formula; space group; case; theory; remark; result; expt.
SbSO; I4/mmm; -2% uniaxial strain along [110]; AM05; -; mean atomic volume 17.3 Å3/atom; -
In3AlP2Sb2; Pmm2; -; r2SCAN; -; direction-averaged hole mass m_h (harmonic mean) 0.117 m_e; -
Mn2Zn2S3Te; Pm; -; HSE06; -; "calculated E_g (direct) 1.208 eV; highest spin moment of any atom 4.429 μ_B"; -
BaTa2As2O11; R-3m; -; MACE-MPA-0 (machine-learned potential); -; "G_VRH 40.92 GPa; Hill-averaged Young's modulus 103.2 GPa; elastic modulus C11 171.6 GPa; elastic modulus C12 72.32 GPa; elastic modulus C13 36.82 GPa; elastic modulus C33 78.15 GPa"; -
AgNCO; P21/m; -4.5% [100] uniaxial strain, lateral dimensions fixed; HSE06+D3; -; calculated energy gap 4.45 eV; -
CdBaH2O2F2; Pm; -; PBEsol; -; mean atomic volume 14.0 Å3/atom; -
CsN3; R-3m; -; PET-OMAD-S (machine-learned potential); -; bulk modulus 14 GPa; CsN3 (I4/mcm): bulk modulus = 18 GPa
Ru2SrO6; P-31m; biaxially strained by -3% in the (0001) plane; r2SCAN; without LO-TO splitting; highest-frequency Γ mode without LO–TO splitting 652 1/cm; unstrained Ru2SrO6 (layered hexagonal, Ru honeycomb, P-31m): highest zone-centre phonon = 632.5 cm⁻¹ (powder, 300 K, polarized Raman)
GaAl3Ca2Te8; Pm; -; r2SCAN; -; electron effective mass 0.32 m_e; -
VNb2HfC4; P4/mmm; -; PET-MAD-S 1.6 (machine-learned potential); -; mean atomic volume 11.0 Å3/atom; -
TlRb4Br5; I4; -; r2SCAN; -; bulk modulus 15 GPa; -
Ti4N; Pm-3m; on the lattice of Zr4N; PBEsol+SOC; -; "electronic density of states near the Fermi level (within about 0.2 eV) 1.456 states/eV per atom; highest spin moment of any atom 0.000 μ_B"; -
Zn7Se4S2Te; Cm; +5.4% shear strain between [001] and [010]; HSE12s; -; calculated energy gap 1.95 eV; -
AsSBr; P-1; at p = 2 GPa; PET-OMat-S+D3(BJ) (machine-learned potential); -; mean atomic volume 23.2 Å3/atom; -
SrSnS3; C2/m; -; r2SCAN; -; electron effective mass 0.71 m_e; -
CdSrBaAs2; Cmc21; biaxially strained by -2% in the (001) plane; HSE06; without LO-TO splitting; highest-frequency Γ mode without LO–TO splitting 187 1/cm; -
Ga2S2Te; I41md; -; PET-OMAD-S (machine-learned potential); -; "G_VRH 20.00 GPa; Hill-averaged Young's modulus 48.47 GPa; elastic modulus C11 66.47 GPa; elastic modulus C12 3.91 GPa; elastic modulus C13 16.28 GPa; elastic modulus C33 46.99 GPa"; -
Zn2LiRu; Fm-3m; -; HSE06; doubtful; Fermi-surface average of v_F 6.281 10⁵ m/s; -
Al3AuSc2; Pmm2; -; GAM; -; E_f -0.38 eV/atom; -
Li2V2SeS5; P1; -; PBEsol; doubtful: it relaxed to a cell whose proportions differ from the given one's by over 8%; E_f -0.75 eV/atom; -
LaAg4Zn; Cmmm; -; r2SCAN; -; mean atomic volume 20.6 Å3/atom; -
HgCa4O5; I4/m; in the unit cell of Cd4HgO5; PBEsol; -; minimum optical phonon frequency ω_min at the Γ point (imaginary modes negative) 100.7 1/cm; -
WSrCd2O6; C2/m; -; PBEsol; without LO-TO splitting; highest-frequency Γ mode without LO–TO splitting 792 1/cm; -
AgIr2Cd3; P4/mmm; -; PBEsol; -; "elastic modulus C33 167.9 GPa; elastic modulus C44 86.84 GPa; Voigt-Reuss-Hill Poisson ratio ν_VRH 0.372"; -